Al₄NiPt₂Co [Amm2, #38], +4.5% isotropic strain within the (001) plane
functional: GGA-PBEsol
volume: 13.6 Å³ per atom

Hg₂Ge [I4₁/amd, #141]
functional: GGA-PBEsol
E_f: 0.35 eV atom⁻¹

ThSbSe [P4/nmm]
functional: r²SCAN
B_0: 84 GPa

TlAlPAs [Cc]
functional: PET-OMat-S (machine-learned potential)
B_0: 57 GPa

GeSi₇ [Cm, #8], starting from the P1 structure
functional: r²SCAN
computed minimum direct energy gap: 1.076 eV

tetragonal TiBaO₃
functional: HSE
computed minimum direct energy gap: 3.693 eV
expt.: smallest direct gap = 3.05 eV (tetragonal, single crystal, 298 K, from k^2 extrapolation, optical absorption edge)

BiLiPd₂ [Pm-3m, #221]
functional: LDA
density of states within about 0.4 eV of the Fermi energy: 0.386 states/eV per atom

Cr₂MgO₄ [I4₁/amd, #141], +3% (001) biaxial strain, out-of-plane dimension fixed
functional: rigid-ion Morse (force field)
remark: doubtful
E_strain: 21.95 meV per atom
half-trace of the in-plane stress tensor (compression negative): 10.38 GPa

B2 TaRu [Pm-3m]
functional: vdW-DF-cx
remark: doubtful: the cell is unstable against strain in DFT
elastic tensor component C11: 138.6 GPa
elastic tensor component C12: 339.2 GPa
elastic tensor component C44: 90.36 GPa

ZrHf₃O₈ [P-4m2, #115]
functional: PET-MAD-S 1.6 (machine-learned potential)
volume: 11.2 Å³ per atom

Mo2C [Pbcn], at 2.5 GPa
functional: GGA-PBE
density of states within about 0.4 eV of the Fermi energy: 0.584 states/eV per atom

W3MoB8 [P3m1], +0.8% uniaxial strain along [0001]
functional: GGA-PBE
volume: 9.3 Å³ per atom

SnZrPb₂Se₆ [Cm, #8]
functional: GGA-PBE
remark: doubtful: it relaxed to a cell whose proportions differ from the given one's by over 8%
computed energy gap: 0.66 eV

Ba2Zr2Ni3O8 [I4/mmm]
functional: GGA-PBEsol
density of states within about 0.4 eV of the Fermi energy: 0.501 states/eV per atom
spin polarisation in the vicinity of the Fermi level: -2.43 %

GeSi₄ [Imma, #74]
functional: PET-MAD-S 1.6 (machine-learned potential)
volume: 20.6 Å³ per atom

NiAs-type CoSb
functional: AM05
volume: 16.4 Å³ per atom
expt.: volume = 17.03 Å³/atom (diffraction)

Al₄Se₃S [P3m1, #156]
functional: r²SCAN+D4
E_f: -0.87 eV atom⁻¹

CrNaSe₂ [R-3m, #166], +2% isotropic strain within the (0001) plane
functional: MACE-MPA-0 (machine-learned potential)
volume: 21.8 Å³ per atom
expt.: unstrained CrNaSe2 (R-3m): volume = 20.50 Å³/atom (300 K, diffraction)

TaVO5 [I4mm], on the lattice of TaNbO5
functional: vdW-DF-cx
remark: doubtful: the gap is so narrow that the bands may be crossed or inverted
computed minimum direct energy gap: 0.070 eV

LiNbS3 [R3c]
functional: r²SCAN
harmonic mean of the directional hole effective masses: 0.821 m0

H₁₂CuSnN₂O₆ [P-1, #2], -3% isotropic strain within the (100) plane
functional: rev-vdW-DF2
remark: doubtful
harmonic mean of the directional hole effective masses: 2.727 m0

SnHf5N8 [R-3m]
functional: GGA-PBEsol
conduction-band effective mass: 0.31 m0

B2 CuTi, atoms initially in the CsCl-type arrangement
functional: BLYP
remark: doubtful: it includes the strain energy of another functional's geometry
E_f: -0.03 eV atom⁻¹
expt.: CuTi (P4/nmm): formation enthalpy = -22.2 kJ/mol (powder, calorimetry)

WTaZrC₃ [P-3m1, #164], uniaxial strain ∥ [1-100]: -0.8%
functional: GGA-PBEsol
volume: 11.2 Å³ per atom

TaBiPb₂O₆ [Amm2, #38], +3% (100) biaxial strain, out-of-plane dimension fixed
functional: GGA-PBEsol
E_strain: 9.299 meV per atom
half-trace of the in-plane stress tensor (compression negative): 3.093 GPa

1T-HfSe2 [P-3m1], at 4 GPa
functional: B3LYP
computed energy gap: 1.21 eV
expt.: HfSe2 (P-3m1) at ambient pressure: band gap = 1.13 eV

CsBiF4 [R-3m], +1.5% shear strain between [0001] and [1-100]
functional: GGA-PBEsol
E_strain: 0.300 meV per atom
shear stress σ_s: 0.286 GPa

Zn4SSeTe2 [P-42m]
functional: Stillinger-Weber (force field)
volume: 24.9 Å³ per atom

AlGa₂Sb₃ [Imm2, #44], +3.6% isotropic strain within the (001) plane
functional: GGA-PBE
cell length a: 4.564 angstrom
b: 13.67 angstrom
lattice parameter c: 6.011 angstrom
crystallographic density D_x: 4.708 g/cm^3
mean nearest-neighbour distance: 2.728 angstrom
minimum first-shell distance around Ga: 2.727 angstrom

cubic K2SnBr6 [Fm-3m]
functional: LDA
E_f: -1.47 eV atom⁻¹
expt.: K2SnBr6 (P21/c): formation enthalpy = -1214 kJ/mol (at 298 K, by solution calorimetry)

PbCl₂, 2D slab, under an in-plane biaxial strain of +1.5%
functional: HSE
valence band maximum below the vacuum level: 7.88 eV

WCs₄SO₆ [P3, #143]
functional: r²SCAN
computed energy gap: 2.81 eV